Simulation summary

Within PBEsol, the (110) surface of Rb2NiF6 (space group Fm-3m) (5.9 Å film) is found to have an electron affinity (EA) of 5.91 eV. Within rev-vdW-DF2, a 2D sheet of ZnPtO2 (space group P4/nmm) (3-layer-thick film) is found to have an electron affinity (EA) of 5.22 eV. A 2D sheet of ZrHf3S4Se4 (space group P3m1) (2-layer-thick film) was studied in PBEsol, where its electron affinity (EA) equals 5.17 eV. a (10-10)-oriented hexagonal LiI surface (film thickness 7.9 Å) was studied in TPSS, where its electron affinity (EA) equals 1.89 eV. As measured, LiI (Fm-3m) has an electron affinity of 1.4 eV. Within r²SCAN+rVV10, a 2D sheet of HfSSe (space group P3m1) (1-layer-thick film) (remark: doubtful) is found to have an electron affinity (EA) of 4.97 eV. Within PBE, the (11-20) surface of CuPt-ordered InAlP2 (space group R3m) (8.0 Å film) is found to have an electron affinity (EA) of 4.08 eV. Within r²SCAN, a (1 1 0)-oriented WSiO4 surface (space group I41md) (film thickness 4.3 Å) is found to have an electron affinity (EA) of 5.08 eV. Within r²SCAN, a 2D sheet of Hf3SeS5 is found to have an electron affinity (EA) of 5.73 eV. A (1 1 0) slab of orthorhombic tridymite (SiO2) (space group C2221) (film thickness 13.1 Å) was studied in PBEsol, where its electron affinity (EA) equals 4.85 eV. Experiment gives SiO2 (amorphous) an electron affinity of 0.9 eV (300 K, approximate). A 2D sheet of AlCr3O4Cl4 (space group Amm2) (1-layer-thick film) was studied in LDA (remark: doubtful), where its electron affinity (EA) equals 5.06 eV. Within PBEsol, the (100) surface of Ga5As4Sb (space group Imm2) (6.1 Å film) is found to have an electron affinity (EA) of 4.81 eV. a (1 1 0)-oriented cubic ZnS surface (film thickness 3.9 Å) was studied in r²SCAN, where its electron affinity (EA) equals 3.10 eV. In experiments on the (110) surface of ZnS (F-43m), the electron affinity is 3.8 eV ((110) face, photoemission ionisation energy minus band gap).